Benchmark for MgB7 (Imma)

Volume
- calculated, r²SCAN: 7.87 Å³/atom
- calculated, GGA-PBEsol: 7.81 Å³/atom
- calculated, HSE: 7.81 Å³/atom
- calculated, r2SCAN+rVV10: 7.85 Å³/atom
- lab: 7.95 Å³/atom (293 K, diffraction)

Density
- calculated, GGA-PBEsol: 2.66 g/cm³
- calculated, HSE: 2.66 g/cm³
- calculated, r²SCAN: 2.64 g/cm³
- calculated, r2SCAN+rVV10: 2.64 g/cm³
- lab: 2.59 g/cm³ (MgAlB14 type, powder)

Band gap
- calculated, G0W0@r2SCAN: 2.28 eV
- calculated, DD-r2SCANH: 2.28 eV
- calculated, GW (G0W0@r2SCAN): 2.30 eV
- calculated, HSE: 2.16 eV
- calculated, r²SCAN: 1.69 eV
- calculated, an optimally tuned hybrid: 2.25 eV
- calculated, r2SCAN+rVV10: 1.66 eV
- calculated, HISS: 2.45 eV
- calculated, GGA-PBEsol: 1.41 eV
- lab: 1.9 eV (single crystal, UV-vis spectroscopy)